Formula, Space group, Case, experimental value, Theory, Remark, Result
Zn7Mg6, "R-3m, #166", -, -, r2SCAN, -, average volume per atom 17.2 Å^3/atom
famatinite-type Cu3AsSe4(102) surface, -, -, -, r2SCAN, -, electron work function 5.37 eV
γ-CuTi(001) surface, "P4/nmm, #129", -, -, r2SCAN, "on (001), O next to Cu, H to Cu and Ti", DFT-r2SCAN reaction barrier for H2O dissociation from the adsorbed molecular precursor 0.70 eV; r2SCAN activation energy for H2O dissociation from the gas phase 0.26 eV; DFT-r2SCAN transition-state energy for bond cleavage in H2O 0.264 eV
GeTe2O6, "P2_1/c, #14", -, -, r2SCAN, -, energy separation to the next conduction band at the CBM 0.68 eV; smallest energy separation to the next band among states near the valence band maximum 0.00 eV; hole effective mass in the lightest direction 2.13 mₑ; m_h* along the heaviest direction 5.73 mₑ; splitting between the spin-up and spin-down valence band maxima 0.00 eV; splitting between the top two valence bands at the VBM 0.18 eV
ThNF, R-3m, -, -, r2SCAN+rVV10, -, density ρ 9.41 g cm⁻³; energy relative to the most stable decomposition products -118 meV/atom; cohesion energy 7.15 eV per atom
AlTmS3, "Ama2, #40", "neutral sulfur monovacancy, in the sulfur-rich limit", -, HSE06+D3, -, formation enthalpy 3.98 eV
Os3Gd2B5, "C2, #5", -, -, r2SCAN, -, E_f -0.55 eV per atom
Au12Cu6Li, "R-3, #148", -, -, r2SCAN, -, E_f -0.09 eV per atom
Tl3Pu2, "I4/mmm, #139", -, -, r2SCAN, -, average volume per atom 27.9 Å^3/atom
SrZnO2 (strontium zinc oxide), "Pnma, #62", -, -, DD-RSH-CAM with spin-orbit coupling, -, calculated excess of the smallest direct bandgap over the fundamental bandgap at the DD-RSH-CAM level 0.00 eV
SnRbTe3, "P-1, #2", -, -, "an optimally tuned hybrid (PBE-based, with a spin-orbit correction)", -, excess of the minimum direct energy gap over E_g as predicted by the optimally tuned hybrid 0.00 eV
D022 Pd3Ta, "I4/mmm, #139", -, formation enthalpy = -0.3742 eV/atom (direct synthesis calorimetry at 1473 K), r2SCAN, -, E_f -0.48 eV per atom
Ti2ZnMgO6, "R3, #146", -, -, r2SCAN+rVV10, -, E_f -3.00 eV per atom
eta-Zn3Zr3O(211) surface, -, -, -, PBEsol, -, surface energy σ 1.77 J m⁻²
Ta2NiSe7, C2/m, -, -, r2SCAN+rVV10, -, magnetic moment per atom 0.00 μB/atom
BaSiN2, "Cmce, #64", -, -, r2SCAN, -, ion-clamped dielectric constant (r²SCAN) 4.90
Ge3Te4, "R-3m, #166", -, -, r2SCAN, -, modulus of rigidity (G) 4 GPa; elastic modulus (E) 12 GPa
KMg4(PO4)3, Pnnm, -, "density = 2.898 g/cm³ (orthorhombic, X-ray density)", r2SCAN, -, density ρ 2.90 g cm⁻³; energy relative to the most stable decomposition products -9 meV/atom; cohesion energy 5.41 eV per atom
Mg2O3H2, "P-3m1, #164", -, -, "the RPA on parting layers (on PBEsol's orbitals, with r2SCAN+rVV10's spacing and relaxation)", -, exfoliation energy in the random phase approximation 22.3 meV/Å^2
Zn3Rh4Ta, "P4/mmm, #123", interstitial carbon atom, -, r2SCAN, -, binding energy of an extra carbon atom to the host lattice -2.76 eV; partial atomic volume of a single added C atom 10.9 Å³; change in total magnetization of the cell upon insertion of one C atom 0.00 μ_B
GaZnAsS, "R3m, #160", -, -, G0W0 with spin-orbit coupling, -, calculated bandgap 2.05 eV
Pt4Tb3Si4, "Immm, #71", -, -, r2SCAN, 4f moments left out, magnetic moment per atom 0.00 μB/atom
MgAl2O4 spinel, Fd-3m, Li on Mg's site, -, the study of a defect in DD-RSH-CAM (on r2SCAN's structures), -, donor level below the CBM (DD-RSH-CAM) 8.22 eV; E_A − E_VBM of the defect (DD-RSH-CAM) 2.63 eV; deepest defect level from the nearest band edge (DD-RSH-CAM) 2.63 eV
Sr2P2S6, "P2_1/c, #14", -, -, HSE06, -, calculated lowest direct bandgap 4.29 eV; calculated E_g^SOC 4.28 eV